r²SCAN gives PbBiCrO4 (P4_2/m) a mean atomic volume of 16 Å^3/atom.

r²SCAN+rVV10 predicts that delafossite CuInO2 (R-3m) has a mean atomic volume of 14 Å^3/atom. In the lab, it shows a volume of 13.60 Å³/atom (diffraction).

r²SCAN gives Nb31WGe15B (Cm) a mean atomic volume of 17 Å^3/atom.

r²SCAN+rVV10 predicts that PbGe3O8 (P-3m1) has a mean atomic volume of 11 Å^3/atom.

r²SCAN predicts that CdAl4B7 (P-3m1) has a mean atomic volume of 10 Å^3/atom.

r²SCAN+D4 predicts that SiTeSe (P2_1/c) has a mean atomic volume of 31 Å^3/atom.

r²SCAN predicts that CaGa4O7 (P21/m) has a mean atomic volume of 12 Å^3/atom. When CaGa4O7 (C2/c) is measured, the volume is 13.36 Å³/atom (diffraction).

HSE06+D3 gives BAs (P6_3mc) a mean atomic volume of 13 Å^3/atom. Measurements on BAs (F-43m) find a volume of 13.63 Å³/atom (diffraction).

r²SCAN gives Gd2Si2O7 (P4_12_12) a mean atomic volume of 13 Å^3/atom. In experiments on Gd2Si2O7 (P-1), the volume is 12.29 Å³/atom (diffraction).

GGA-PBEsol gives Mo5ReSi2 (P4mm) a mean atomic volume of 14 Å^3/atom.

r²SCAN+rVV10 predicts that BaSr2In4Se5 (P-3m1) has a mean atomic volume of 30 Å^3/atom.

r²SCAN gives Mg4V5O9 (P-31m) a mean atomic volume of 10 Å^3/atom.

r²SCAN+rVV10 predicts that RbTa7Mo2N10 (P-6m2) has a mean atomic volume of 11 Å^3/atom.

r²SCAN+rVV10 predicts that AgSbS2 (Pnma) has a mean atomic volume of 25 Å^3/atom. In experiments on AgSbS2 (C2/c), the volume is 23.17 Å³/atom (diffraction).

optB86b-vdW gives BaSr2As2S6 (Cc) a mean atomic volume of 26 Å^3/atom.

GGA-PBEsol predicts that VW4Ge2Si (I4/mcm) has a mean atomic volume of 14 Å^3/atom.